DFT results

- La2Pt4Ga3Al [P-4m2]: HSE06 average DOS within approximately ±0.4 eV of the Fermi level 0.570 states/eV per atom
- Ga5Al3N6As2 [P3m1]: r²SCAN average DOS within approximately ±0.4 eV of the Fermi level 0.089 states/eV per atom
- Y3Ni8Ag [R3m], Sc_{Y} center (next to 12 Ni and 4 Y), 1 in 9: BEEF-vdW average DOS within approximately ±0.4 eV of the Fermi level 0.851 states/eV per atom
- double perovskite Ba2CoWO6: r²SCAN average DOS within approximately ±0.4 eV of the Fermi level 0.333 states/eV per atom, spin polarization near the Fermi level -99.96 %, maximum spin magnetic moment on a single atom 2.692 Bohr magnetons [measured: ordered moment = 2 μB (cubic double perovskite, rock-salt ordered, powder, for Co, 2 K, neutron diffraction)]
- Ca4MgGa3 [P4/mmm]: LDA average DOS within approximately ±0.4 eV of the Fermi level 0.501 states/eV per atom
- Nb3Te5Se [Cm]: LDA average DOS within approximately ±0.4 eV of the Fermi level 0.773 states/eV per atom, enthalpy of mixing ΔH_mix from the R3m end members NbSe2 and NbTe2 6.801 meV per atom
- Ta5Ru6Cu [Immm]: r²SCAN average DOS within approximately ±0.4 eV of the Fermi level 0.710 states/eV per atom
- TiMo5IrAg [Pmm2], Pb_{Ag} center, 1 in 4: HSE06 average DOS within approximately ±0.4 eV of the Fermi level 0.705 states/eV per atom
- Nb5SnGe2 [Fmmm], vanadium dopant on a Nb site (site 2 of 3), 1 in 20: HSE06 average DOS within approximately ±0.4 eV of the Fermi level 0.352 states/eV per atom
- Mg4VN4 [P-43m], C_{N} center, 25% C: GGA-PBEsol average DOS within approximately ±0.4 eV of the Fermi level 0.014 states/eV per atom, total spin magnetic moment of the cell 0.000 Bohr magnetons, maximum spin magnetic moment on a single atom 0.000 Bohr magnetons
- WTiO4 [I-4m2]: BLYP average DOS within approximately ±0.4 eV of the Fermi level 0.414 states/eV per atom
- CaY2Au2CuIn3 [Cm], Li_{Au} center, 1 in 6: HSE06 average DOS within approximately ±0.4 eV of the Fermi level 0.413 states/eV per atom
- CrIr5 [Cmmm], W_{Cr} center, 1 in 6: HSE06 average DOS within approximately ±0.4 eV of the Fermi level 0.596 states/eV per atom, spin polarization near the Fermi level 21.04 %, total spin magnetic moment of the cell 6.811 Bohr magnetons, maximum spin magnetic moment on a single atom 3.023 Bohr magnetons
- Sc2FeS4 [I4_1/amd]: r²SCAN average DOS within approximately ±0.4 eV of the Fermi level 0.399 states/eV per atom, spin polarization near the Fermi level -98.47 %, maximum spin magnetic moment on a single atom 3.391 Bohr magnetons
- Ba2Cu4SnGe3 [C222], Bi_{Ge} center (4-fold site), 1 in 9: HISS average DOS within approximately ±0.4 eV of the Fermi level 0.415 states/eV per atom
- La7YCo3 [P3]: BLYP average DOS within approximately ±0.4 eV of the Fermi level 1.200 states/eV per atom
- gamma titanium aluminide: OFR2 average DOS within approximately ±0.4 eV of the Fermi level 0.843 states/eV per atom
- TaRuPd2 [P4/mmm], Ni_{Ru} center, 1 in 8: HSE03 average DOS within approximately ±0.4 eV of the Fermi level 0.443 states/eV per atom
- Ag3AsSe4 [P-43m], Cl_{Se} center, 1 in 16: r²SCAN average DOS within approximately ±0.4 eV of the Fermi level 0.350 states/eV per atom
- Mo2ZnO4 [P-1], neutral Mo vacancy (site 2 of 2), 42-atom cell: BEEF-vdW average DOS within approximately ±0.4 eV of the Fermi level 0.280 states/eV per atom
- Fe2NiB2 [P4/mbm], Pt_{Ni} center, 1 in 8: HSE06 average DOS within approximately ±0.4 eV of the Fermi level 0.247 states/eV per atom, spin polarization near the Fermi level -26.30 %, total spin magnetic moment of the cell 44.17 Bohr magnetons, maximum spin magnetic moment on a single atom 2.700 Bohr magnetons
- HfTa2MoC3 [R3m]: r²SCAN+SOC average DOS within approximately ±0.4 eV of the Fermi level 0.253 states/eV per atom
- Au7Zn [Fm-3m], Al substituting for Zn, 1 in 4: HSE06 average DOS within approximately ±0.4 eV of the Fermi level 0.256 states/eV per atom
- PuTa2Rh9 [P-3m1]: GGA-PBEsol average DOS within approximately ±0.4 eV of the Fermi level 1.189 states/eV per atom, spin polarization near the Fermi level 44.60 %, maximum spin magnetic moment on a single atom 3.944 Bohr magnetons